Ni9Cd3O16 (C2) was studied in r²SCAN, where its highest spin magnetic moment among all atomic sites equals 1.630 μB.
BaPbSn2O6 (Pmm2) (-1% biaxial strain in the (100) plane) was studied in PBE, where its longest Ba–X distance (X = first-shell neighbor) equals 3.030 Å and its (100) out-of-plane strain equals 0.652 %.
Mg2TiSnO6 (R3) was studied in PBEsol, where its static εr equals 14.8.
Within HSE06@PBE, GaAl3N4 (Pm) is found to have a computed electronic band gap of 4.87 eV. As measured, Al0.75Ga0.25N (alloy, wurtzite, P63mc) has a band gap of 5.25 eV (film, 300 K, deep-UV photoluminescence).